1. Ti3Pt4 (space group I4/mmm): HSE06 hybrid DFT mean atomic volume 16 Å3/atom
2. KNbS₃ (space group Amm2, No. 38): PET-OMAD-S (machine-learned potential) mean atomic volume 23 Å3/atom
3. Li2O (space group P42/mnm): r2SCAN meta-GGA mean atomic volume 9 Å3/atom; vs experiment: Li2O (Fm-3m): volume 8.22 Å³/atom (diffraction)
4. AlGaIn₃P₅ (space group R3m, No. 160): r2SCAN meta-GGA mean atomic volume 24 Å3/atom
5. SrZnO2 (space group Cmcm): r²SCAN+rVV10 mean atomic volume 14 Å3/atom; vs experiment: SrZnO2 (Pnma): volume 13.90 Å³/atom (diffraction)
6. HfMoSi2C4 (space group P3m1): HISS mean atomic volume 12 Å3/atom
7. MoSe₄Sr (space group I4₁/a, No. 88): r²SCAN+D3(BJ)-ATM mean atomic volume 29 Å3/atom
8. As₂W (space group C2/m, No. 12), uniaxial strain ε = +2% along [010]: DFT (PBEsol) mean atomic volume 17 Å3/atom
9. CaSe2 (space group C2/c): r²SCAN+D3(BJ)-ATM mean atomic volume 25 Å3/atom
10. MgO₆P₂ (space group C2/m, No. 12): HISS+SOC mean atomic volume 11 Å3/atom
11. Pb2GaNbO6 (space group P4/mmm): r2SCAN meta-GGA mean atomic volume 13 Å3/atom
12. CuPd₄ (space group I4/mmm, No. 139): EAM (force field) mean atomic volume 14 Å3/atom
13. NbRuSi (space group P6̄m2, No. 187): HSE06 hybrid DFT mean atomic volume 15 Å3/atom
14. L12 Ni3Pd (space group Pm-3m): HSE06 hybrid DFT mean atomic volume 13 Å3/atom
15. Ru5Ni (space group P-6m2), at 10 GPa: r²SCAN+rVV10 mean atomic volume 13 Å3/atom
16. MoBr6 (space group R-3), at 4 GPa: rVV10 mean atomic volume 25 Å3/atom
17. AgNO₃ (space group R3̄c, No. 167): PET-OMat-S+D3(BJ) (machine-learned potential) mean atomic volume 13 Å3/atom; vs experiment: AgNO3 (Pbca): volume 12.97 Å³/atom (diffraction)
18. IMnO₂Sb (space group P2₁/m, No. 11): DFT (PBEsol) (remark: not the ground state) mean atomic volume 20 Å3/atom
19. BaSr3CaO5 (space group Cm): r2SCAN meta-GGA mean atomic volume 17 Å3/atom
20. GaInPd₂ (space group P4/mmm, No. 123): HSE06 hybrid DFT mean atomic volume 16 Å3/atom
21. B₈Ta₃Zn (space group P6/mmm, No. 191): PET-OMat-S (machine-learned potential) mean atomic volume 9 Å3/atom
22. Si₂TaTi (space group P2/m, No. 10): SG4 mean atomic volume 15 Å3/atom
23. AgAl2S3I (space group Cm): PET-MAD-S 1.6 (machine-learned potential) mean atomic volume 25 Å3/atom
24. FN₃O₂S (space group Cc, No. 9), at p = 1 GPa: rVV10 mean atomic volume 13 Å3/atom
25. ScZnZr₂ (space group P4mm, No. 99): AM05 mean atomic volume 20 Å3/atom
26. Br₄ClILa₂ (space group Amm2, No. 38): r²SCAN+D4 mean atomic volume 32 Å3/atom
27. A15 SiTa₃ (space group Pm3̄n, No. 223): PET-MAD-S 1.6 (machine-learned potential) mean atomic volume 17 Å3/atom
28. Al₂InP₂Sb (space group Imm2, No. 44): HSE06 hybrid DFT mean atomic volume 25 Å3/atom
29. Ag₃CuIn₂ (space group Pm, No. 6): HSE06 hybrid DFT mean atomic volume 18 Å3/atom
30. Cd₃Cl₄HgTl₄ (space group I4̄2m, No. 121), under biaxial strain of -1.2% in the (001) plane: r2SCAN meta-GGA mean atomic volume 29 Å3/atom
31. As₄Mo₂TaW (space group Pmm2, No. 25): PET-MAD-S 1.6 (machine-learned potential) mean atomic volume 16 Å3/atom
32. CuIn₃Pd₂ (space group P4/mmm, No. 123): HSEsol+SOC mean atomic volume 17 Å3/atom